{"compound": "GeSiO4", "space_group": "#8", "system": "Cm atomic arrangement with 50% mixed pairs", "method": "MACE-MPA-0 (machine-learned potential)", "formation energy [eV per atom]": -2.37}
{"compound": "Ga5Al3As8", "space_group": "#156", "system": "P3m1 atomic arrangement with 12% mixed pairs", "method": "r²SCAN", "remark": "doubtful: it includes the strain energy of another functional's geometry", "formation energy [eV per atom]": -0.51}
{"compound": "Hf2Ta3NbC6", "space_group": "#8", "method": "PBE", "formation energy [eV per atom]": -0.77}
{"compound": "MgZn3O4", "space_group": "Cc", "method": "LAK", "remark": "doubtful: it includes the strain energy of another functional's geometry", "formation energy [eV per atom]": -2.09}
{"compound": "CoAuAg2", "space_group": "#25", "system": "FM", "method": "PBEsol", "formation energy [eV per atom]": 0.25}
{"compound": "B2NP", "space_group": "P-6m2", "method": "MS2", "remark": "doubtful: it includes the strain energy of another functional's geometry", "formation energy [eV per atom]": 0.13}
{"compound": "ThO2", "space_group": "#62", "method": "SevenNet-l3i5 (machine-learned potential)", "formation energy [eV per atom]": -3.74, "expt.": "ThO2 (Fm-3m): formation enthalpy -1228 kJ/mol (298 K)"}
{"compound": "GeTi2O6", "space_group": "#5", "method": "PBE", "formation energy [eV per atom]": -2.54}
{"compound": "Pb2NiZn7O10", "space_group": "#156", "method": "PBE+U", "formation energy [eV per atom]": -1.51}
{"compound": "Sr2RuPbO6", "space_group": "#123", "method": "PBEsol", "formation energy [eV per atom]": -1.74}
{"compound": "PtGe4Se2Te3", "space_group": "#8", "method": "PW91", "remark": "doubtful: it includes the strain energy of another functional's geometry", "formation energy [eV per atom]": -0.09}
{"compound": "SnSb2O6", "space_group": "#146", "system": "R3 atomic arrangement with 35% mixed pairs", "method": "PBEsol", "formation energy [eV per atom]": -1.28}
{"compound": "Zn3Bi2S2Cl8", "space_group": "#12", "method": "LDA", "formation energy [eV per atom]": -1.22}
{"compound": "BaB2ZrO6", "space_group": "#148", "method": "MACE-MPA-0 (machine-learned potential)", "formation energy [eV per atom]": -3.08}
{"compound": "Na5AgTe3", "space_group": "#189", "method": "RPBE", "remark": "doubtful: it includes the strain energy of another functional's geometry", "formation energy [eV per atom]": -0.68}
{"compound": "AgAuBr2", "space_group": "P3m1", "method": "PET-OMat-S+D3(BJ) (machine-learned potential)", "formation energy [eV per atom]": -0.21}
{"compound": "ScGaO3", "space_group": "#140", "method": "PBEsol", "formation energy [eV per atom]": -2.49}
{"compound": "InGaSbI", "space_group": "#156", "method": "PBE", "remark": "doubtful: it includes the strain energy of another functional's geometry", "formation energy [eV per atom]": -0.08}
{"compound": "Pb2TiBiO6", "space_group": "#225", "method": "r²SCAN", "remark": "doubtful: it includes the strain energy of another functional's geometry", "formation energy [eV per atom]": -1.76}
{"compound": "Li2TaVO6", "space_group": "#146", "method": "PBEsol", "formation energy [eV per atom]": -2.56}
{"compound": "InTeCl", "space_group": "#186", "method": "PET-MAD-S 1.6+D3(BJ) (machine-learned potential)", "formation energy [eV per atom]": -0.77}
{"compound": "CuAlO2", "space_group": "#122", "method": "vdW-DF-cx", "formation energy [eV per atom]": -1.97}
{"compound": "Bi8Te9", "space_group": "R-3m", "method": "r²SCAN+D3(BJ)", "formation energy [eV per atom]": -0.24, "expt.": "formation enthalpy -0.1749 eV/atom (powder, 298 K, EMF of concentration cells)"}
{"compound": "RbO3Cl", "space_group": "#11", "method": "SevenNet-l3i5 (machine-learned potential)", "formation energy [eV per atom]": -0.75, "expt.": "RbO3Cl (R3m): formation enthalpy -392.4 kJ/mol (298 K)"}
{"compound": "GeZr2TiO8", "space_group": "#25", "method": "PBE", "remark": "doubtful: it includes the strain energy of another functional's geometry", "formation energy [eV per atom]": -2.65}
{"compound": "GeSc2Te4", "space_group": "#67", "method": "PBEsol", "formation energy [eV per atom]": -0.81}
{"compound": "ZrTiSi2O8", "space_group": "#150", "system": "P321 atomic arrangement with 0% mixed pairs", "method": "PBEsol", "remark": "doubtful: it includes the strain energy of another functional's geometry", "formation energy [eV per atom]": -2.89}
{"compound": "Pt3Ag5", "space_group": "#6", "method": "PBE", "formation energy [eV per atom]": 0.02}
{"compound": "InB5N2Sb4", "space_group": "P3m1", "method": "WC", "remark": "doubtful: it includes the strain energy of another functional's geometry", "formation energy [eV per atom]": 0.39}
{"compound": "AlTaO4", "space_group": "#166", "method": "PBE", "formation energy [eV per atom]": -2.48}
{"compound": "Mo3SnS8", "space_group": "#187", "method": "LDA", "remark": "doubtful: it includes the strain energy of another functional's geometry", "formation energy [eV per atom]": -0.79}
{"compound": "CuInSe2", "system": "ultrathin sheet", "method": "PBEsol+D3(BJ)", "formation energy [eV per atom]": 0.02}